DFT results

ZnHfN2 [C2/m]; DFT-r2SCAN; calculated energy gap 1.93 eV
Rb6ZnAs2Te [R-3m, rhombohedral]; DFT-HSE06; calculated energy gap 1.43 eV
La2SiO4Se [Pbcm, orthorhombic]; DFT-HSE06; calculated energy gap 3.81 eV
Ho3Cu3AlSi2 [P-62m, hexagonal]; DFT-r2SCAN (remark: 4f levels left out); calculated energy gap 0.00 eV
La4IrCu2Si3HI [P3m1, trigonal]; DFT-r2SCAN; calculated energy gap 0.00 eV
Zn2As2O7 [C2/c, monoclinic]; DFT-HSE06; calculated energy gap 4.17 eV
Ba4Ge2Te3 [F-43m, cubic]; DFT-HSE06; calculated energy gap 0.21 eV
LaTaO4 [Cmc21]; DFT-HSE06; calculated energy gap 4.94 eV
CrVO4-type InPO4 [Cmcm, orthorhombic]; an optimally tuned hybrid with spin-orbit coupling; calculated energy gap 6.18 eV [experiment: band gap 4.5 eV (orthorhombic)]
ordered ZnTe0.2S0.8 [I-4, tetragonal]; DFT-HSE06; calculated energy gap 2.96 eV
ZnGeP2 [P-42c, tetragonal]; DFT-HSE06; calculated energy gap 0.96 eV [experiment: ZnGeP2 (I-42d): band gap 2.0 eV (single crystal, absorption edge and electroreflectance)]
Ru2NbSn [I4/mmm, tetragonal]; DFT-r2SCAN; calculated energy gap 0.00 eV
kyanite (Al2SiO5); DFT-HSE06; calculated energy gap 7.70 eV [experiment: band gap 9.4 eV (kyanite, 300 K, normal-incidence specular reflectance)]
delafossite YCuO2 [R-3m]; an optimally tuned hybrid with spin-orbit coupling; calculated energy gap 4.58 eV [experiment: YCuO2 (phase not stated): optical gap 3.5 eV]
Ta5Se2 [P4/mnc, tetragonal]; r2SCAN+rVV10; calculated energy gap 0.00 eV
ordered In0.5Ga0.5F2 [Cmcm, orthorhombic]; DFT-r2SCAN; calculated energy gap 2.98 eV